MoSiC₂ (P3m1) by PET-MAD-S 1.6 (machine-learned potential) => volume 11.5 Å^3/atom
InGaAl2N4 (Cm), +2.4% uniaxial strain along [010] by DFT-PBEsol (remark: without LO-TO splitting) => highest optical phonon frequency at Γ 709 cm⁻¹
cubic TiCaO₃ by DFT-PBE => volume 11.7 Å^3/atom [experiment: TiCaO3 (Pnma): volume 11.18 Å³/atom (diffraction)]
hexagonal ZnS, wurtzite-type initial configuration by MACE-MPA-0 (machine-learned potential) => total energy with respect to the P63mc structure (form 1) 4.57 meV/atom
NiCo₂Fe (P4/mmm), in the FePt₂Ni lattice by DFT-PBE => ⟨d_NN⟩ 2.657 Å, average distance from the Co site to its 12 nearest neighbors 2.686 Å
wurtzite MgTe (P6₃mc) by PBE+D3(BJ) => volume 33.0 Å^3/atom [experiment: volume 33.00 Å³/atom (diffraction)]
In₄Te₂SeS (P3m1) by DFT (LDA) => volume 30.0 Å^3/atom
LiCsClI (R3m) by DFT-PBE => average electron effective mass 0.40 mₑ